r2SCAN+U gives Ti3NbO8 in P2/m a ΔH<sub>f</sub> of -3.19 eV per atom.
r2SCAN meta-GGA predicts that B on Ge's site next to N on Ge's site in diamond-cubic Ge in Fd-3m has a lowest obtained energy ΔE<sub>min</sub> at 4.01 Å defect spacing and charge 0, measured from the closest-pair configuration of -0.04 eV, a lowest obtained energy ΔE<sub>min</sub> at 4.71 Å defect spacing and charge 0, measured from the closest-pair configuration of -0.14 eV and a lowest obtained energy ΔE<sub>min</sub> at 5.68 Å defect spacing and charge 0, measured from the closest-pair configuration of -0.04 eV.
HSE06 hybrid DFT gives a tin-for-indium substitution complexed with a tungsten-for-indium substitution (SnIn–WIn) in bixbyite indium oxide in Ia-3 an ε(4+/3+) − E<sub>v</sub> of 2.13 eV and an E<sub>c</sub> − ε(4+/3+) of 0.48 eV.
r2SCAN meta-GGA gives a random substitutional alloy of Ca<sub>2</sub>Ge<sub>0.375</sub>Si<sub>0.625</sub>O<sub>4</sub> in Pnma a ΔH<sub>f</sub> of -3.13 eV per atom.
r2SCAN with HSE06 band edges gives a zinc vacancy (VZn) in ordered ZnSe<sub>0.75</sub>S<sub>0.25</sub> in P-43m (under the most favorable growth conditions for the defect) (remark: further charges may be stable) an E<sub>form</sub> (E<sub>F</sub> at midgap) of 1.09 eV.
r2SCAN with HSE06 band edges gives O vacancy in YBi(PO4)2 in I-4m2 (site 8i at 0.32 0 0.1) (remark: further charges may be stable) an ε(2+/0) − E<sub>v</sub> of 2.71 eV, an E<sub>c</sub> − ε(2+/0) of 3.53 eV, an ε(0/−) − E<sub>v</sub> of 5.00 eV, an E<sub>c</sub> − ε(0/−) of 1.24 eV, an ε(−/2−) − E<sub>v</sub> of 5.39 eV and an E<sub>c</sub> − ε(−/2−) of 0.86 eV.
r2SCAN+U gives a neutral fluorine vacancy (VF) in barium nickel fluoride (BaNiF<sub>4</sub>) in Cmc2<sub>1</sub> (4a position, fractional coordinates 0, 0.33, 0.77, fluorine-rich environment) an E<sub>form</sub> of 5.40 eV.
r2SCAN meta-GGA predicts that an alpha-sodium hexafluoroarsenate(0001) slab (terminated by half a plane of Na over 3 F, from the bulk band edges) has a VBM depth below vacuum of 10.54 eV.
r2SCAN meta-GGA predicts that a Ti<sub>2</sub>VPd(101) slab in P4/mmm (terminated by half a plane of V over Ti) has a vacuum work function of 3.57 eV.
r2SCAN+rVV10 with HSE06 band edges gives As on In's site in InAlAs2 in R3m an ε(2+/+) − E<sub>v</sub> of 0.27 eV, an E<sub>c</sub> − ε(2+/+) of 1.11 eV, an ε(+/0) − E<sub>v</sub> of 0.69 eV and an E<sub>c</sub> − ε(+/0) of 0.70 eV.
r2SCAN meta-GGA gives a Mg<sub>5</sub>Rh<sub>2</sub>(0001) slab in P6<sub>3</sub>/mmc (terminated by half a plane of Mg over 3 Mg) a surface formation energy of 0.94 J/m².
r2SCAN+rVV10 with HSE06 band edges gives a vacancy on the Hg sublattice in Ag2HgSnTe2S2 in C2 an ε(0/2−) − E<sub>v</sub> of 0.53 eV and an E<sub>c</sub> − ε(0/2−) of 0.12 eV.
HSE06 hybrid DFT predicts that a Sr<sub>4</sub>Hf<sub>3</sub>SnO<sub>12</sub>(001) slab in P-1 (terminated by 2 O over HfSn, from the bulk band edges) has an E<sub>vac</sub> − E<sub>CBM</sub> of 0.77 eV.
r2SCAN meta-GGA predicts that cubic perovskite strontium cobaltite has a volume magnetization μ<sub>0M</sub> of 0.64 T and a spin polarization at the Fermi level of -62 %. Experiment gives it a saturation moment per atom of 0.5 μB (cubic perovskite).
r2SCAN meta-GGA predicts that a random substitutional alloy of LaLu<sub>x</sub>Rh<sub>1−x</sub>O<sub>3</sub> (x = 0.75) in Pnma has a heat of mixing of 10.9 meV/atom, an enthalpic interaction parameter of 0.292 eV per shared site, a crystallographic density D<sub>x</sub> of 8.12 g/cm3 and a relative volume of mixing ΔV<sub>mix</sub>/V<sub>Vegard</sub> of -0.2 %.
r2SCAN with HSE06 band edges predicts that a fluorine-for-sulfur substitution (FS) in magnesium sulfide (MgS) in F-43m has an ε(+/0) − E<sub>v</sub> of 3.59 eV, an E<sub>c</sub> − ε(+/0) of 0.94 eV, an ε(0/−) − E<sub>v</sub> of 3.77 eV and an E<sub>c</sub> − ε(0/−) of 0.75 eV.
r2SCAN with HSE06 band edges predicts that Bi on Ti's site in Bi2Ti2O7 in C2/m (in the growth that favours it most) (remark: further charges may be stable) has a formation energy E<sub>f</sub> of the defect with charge +1 for a Fermi level at the top of the valence band of 0.69 eV and a formation energy E<sub>f</sub> of the defect with charge -1 for a Fermi level at the top of the valence band of 2.62 eV.
r2SCAN+rVV10 predicts that an ordered SrTe<sub>0.75</sub>S<sub>0.25</sub>(010) slab in P2/c (terminated by 2 Te over 2 Sr, from the bulk band edges) has a VBM depth below vacuum of 4.88 eV.
r2SCAN with HSE06 band edges gives interstitial Rb in RbHSO4 in Pc (remark: further charges may be stable) a 0–0 transition energy for hole capture starting from charge state 0 of 4.38 eV, a Franck–Condon shift for hole capture at charge 0 of 3.76 eV, a mean phonon energy E<sub>ph</sub> for capture of a hole by the 0 charge state of 55 meV, a lower-bound Huang-Rhys factor for capture of a hole by the defect with charge 0 of 68.4 and a classical barrier for nonradiative hole capture in charge state 0 of 0.03 eV.
r2SCAN+rVV10 with HSE06 band edges gives an indium-for-cadmium substitution (InCd) in cubic cadmium telluride (under the most favorable growth conditions for the defect) a formation energy E<sub>f</sub> of the defect with charge +1 for a Fermi level at the top of the valence band of -0.79 eV, a formation energy E<sub>f</sub> of the defect with charge 0 for a Fermi level at the top of the valence band of 0.77 eV and a formation energy E<sub>f</sub> of the defect with charge -1 for a Fermi level at the top of the valence band of 2.61 eV.
r2SCAN meta-GGA gives the (110) surface of NbAu in Cmme (ending in half a plane of NbAu over NbAu) a Δz of surface Nb (positive away from the slab center) of -0.39 Å and a Δz of surface Au (positive away from the slab center) of -0.07 Å.
r2SCAN meta-GGA predicts that BaSrHf2O6 (110) in I-42m (O-terminated, with Hf2O2 beneath, from the bulk band edges) has a VBM depth below vacuum of 5.89 eV.
HSE06 hybrid DFT predicts that a Ba<sub>3</sub>Si<sub>6</sub>O<sub>12</sub>N<sub>2</sub>(10-10) slab in P-3 (terminated by Si over O, from the bulk band edges) has an E<sub>vac</sub> − E<sub>CBM</sub> of 0.54 eV.
r2SCAN+U gives a clinopyroxene manganese metagermanate(010) slab (terminated by 2 O over Mn) a local magnetic moment of the topmost Mn atoms of 4.04 Bohr magnetons.
r2SCAN with HSE06 band edges gives interstitial As in ZrO2 in Pca21 (in the growth that favours it most) (remark: further charges may be stable) a formation energy E<sub>f</sub> of the defect with charge +5 for a Fermi level at the top of the valence band of -6.52 eV, a formation energy E<sub>f</sub> of the defect with charge +4 for a Fermi level at the top of the valence band of -3.59 eV, a formation energy E<sub>f</sub> of the defect with charge +1 for a Fermi level at the top of the valence band of 3.74 eV, a formation energy E<sub>f</sub> of the defect with charge 0 for a Fermi level at the top of the valence band of 7.74 eV, a formation energy E<sub>f</sub> of the defect with charge -1 for a Fermi level at the top of the valence band of 11.10 eV and a formation energy E<sub>f</sub> of the defect with charge -2 for a Fermi level at the top of the valence band of 14.98 eV.
PBE0 gives a nitrogen-for-oxygen substitution complexed with a strontium-for-hafnium substitution (NO–SrHf) in m-hafnium oxide (remark: N_O–Sr_Hf(0) has rearranged away from the named sites; the host may rearrange around N_O–Sr_Hf(0)) an E<sub>b</sub> for N<sub>O</sub><sup>••</sup> + Sr<sub>Hf</sub>′′ → (N<sub>O</sub>-Sr<sub>Hf</sub>)<sup>×</sup> (positive means attraction) of 1.59 eV.
r2SCAN with HSE06 band edges predicts that antisite antimony on the sodium sublattice (SbNa) in Na<sub>3</sub>SbO<sub>3</sub> in I-43m has an emission FWHM at 300 K for hole capture in charge state 0 of 0.58 eV.
r2SCAN+rVV10 with HSE06 band edges gives S on Se's site in Bi4(P2Se6)3 in P-1 (site 2i at 0.17 0.78 0.3) a number of unpaired electrons in the +1 charge state of 1 and a number of unpaired electrons in the 0 charge state of 0.00.
r2SCAN with HSE06 band edges gives a nitrogen-for-oxygen substitution (NO) in CaZn(CO<sub>3</sub>)<sub>2</sub> in R-3 (remark: further charges may be stable) an ε(0/−) − E<sub>v</sub> of 2.88 eV and an E<sub>c</sub> − ε(0/−) of 3.30 eV.
HSE06 hybrid DFT predicts that the (10-116) surface of Cd4SeS3 in R3m (ending in Cd4SeS3 over Cd4SeS3, from the bulk band edges) has an E<sub>vac</sub> − E<sub>CBM</sub> of 4.58 eV.
r2SCAN meta-GGA predicts that a Sr<sub>3</sub>ZnPtO<sub>6</sub>(01-12) slab in R-3c (terminated by O over SrZn, from the bulk band edges) has an E<sub>vac</sub> − E<sub>CBM</sub> of 1.81 eV.
HSE06 hybrid DFT predicts that the (110) face of strontium yttrium tantalate (Sr<sub>2</sub>YTaO<sub>6</sub>) in I4/m (terminated by O over YTaO<sub>2</sub>, from the bulk band edges) has a VBM depth below vacuum of 6.51 eV.